Calculated properties

We ran GGA-PBE on the (001) face of NaCl-type lanthanum antimonide (13.1 Å film) and found that its WF is 3.8 eV. We ran r2SCAN+D4 on the (100) face of calcium diazenide (I4/mmm) (8.9 Å film) and found that its WF is 2.5 eV. When the (001) face of fcc rhodium (23.0 Å film) is calculated with WC, the WF is 5.2 eV. In the lab, Rh (Fm-3m) shows a work function of 4.98 eV (thermionic). We ran revPBE on the (100) face of CaPd2As2 (I4/mmm) (8.7 Å film) and found that its WF is 3.8 eV. We ran GGA-PBE on the (110) surface of Zr2CO (P4/mmm) (9.2 Å film) and found that its WF is 2.7 eV. We ran GGA-PBEsol on the (10-10) face of YSc2N3 (P-3m1) (11.3 Å film) and found that its WF is 3.6 eV. When I substituting for S in a sheet of Al4Te2SeS (1 in 4) is calculated with GGA-PBEsol, the WF is 3.9 eV. We ran GGA-PBEsol on the (101) face of RbFe2As2 (I4/mmm) (7.2 Å film) and found that its WF is 3.8 eV. When the (11-20) surface of Ca2N (R-3m) (10.7 Å film) is calculated with GGA-PBEsol, the WF is 2.4 eV. When Ca2N (R-3m) is measured, the work function is 2.6 eV (photoemission). We ran r²SCAN on the (100) surface of PtNiAl2 (I4/mmm) (4.1 Å film) and found that its WF is 4.9 eV. We ran GGA-PBE on the (010) surface of NiAl2 (P21/m) (7.0 Å film) and found that its WF is 4.2 eV. We ran GGA-PBEsol on the (010) face of PdNiSi2 (Pmn2_1) (21.5 Å film) and found that its WF is 4.8 eV. When a (110)-cut slab of AuInSn2 (about 7 Å thick (on the ordered crystal's own axes), with Ag for the outermost In) is calculated with WC (remark: doubtful), the WF is 4.3 eV. When the (0001) face of Ni2In3 (P-3m1) (21.1 Å film) is calculated with GGA-PBE, the WF is 4.0 eV. We ran GGA-PBE on the (101) face of C16 Al2Cu (9.5 Å film) and found that its WF is 4.5 eV. We ran GGA-PBE on the (001) face of copper diselenide (Pa-3) (6.1 Å film) and found that its WF is 5.2 eV. We ran GGA-PBEsol on the (100) face of RuCuAl4 (P2_1/m) (4.1 Å film) and found that its WF is 4.5 eV. When the (001) face of Fe2Ni3 (Immm) (19.0 Å film) is calculated with GGA-PBE, the WF is 4.4 eV. When the (110) face of AgPbSn (Fmmm) (9.9 Å film) is calculated with DFT-LDA, the WF is 4.3 eV. When the (100) face of SrAg2AlSb (I4mm) (6.7 Å film) is calculated with DFT-LDA, the WF is 3.8 eV. When the (001) face of Ta3V2C5 (Immm) (23.0 Å film) is calculated with GGA-PBEsol, the WF is 4.2 eV. When the (001) face of CaBi2 (Cmcm) (4.5 Å film) is calculated with PBEsol+D3(BJ), the WF is 3.9 eV. When a two-dimensional structure of 1T-tantalum diselenide (2 layers) is calculated with optB88-vdW, the WF is 5.0 eV. As measured, TaSe2 (P63/mmc) has a work function of 5.5 eV (film, 4 layers, in-situ ultraviolet photoemission). When a neutral In vacancy in a sheet of InSbSe3 (35-atom cell) is calculated with LAK (remark: doubtful), the WF is 6.1 eV. We ran GGA-PBEsol on the (110) face of WMoSi4 (Cmme) (3.9 Å film) and found that its WF is 5.1 eV. When the (010) surface of CSi7 (Cm) (9.1 Å film) is calculated with PW91, the WF is 4.8 eV. We ran GGA-PBEsol on the (001) surface of TiMoAl4 (C2/m) (18.1 Å film) and found that its WF is 4.3 eV. We ran WC on the (010) face of lautite (CuAsS) (7.5 Å film) and found that its WF is 5.1 eV. We ran PBEsol+D3(BJ) on the (110) face of sodium bismuthide (Fm-3m) (16.1 Å film) and found that its WF is 3.4 eV. When the (110) face of copper (Fm-3m) (7.6 Å film) is calculated with GGA-PBEsol, the WF is 4.6 eV. Experiment gives the (110) surface of Cu (Fm-3m) a work function of 4.48 eV (single crystal, (110) face, photoelectric yield). When the (10-10) surface of PdNi (R-3m) (3.8 Å film) is calculated with DFT-LDA, the WF is 5.3 eV. We ran GGA-PBEsol on the (110) face of CsCl-type cobalt aluminide (10.1 Å film) and found that its WF is 4.9 eV.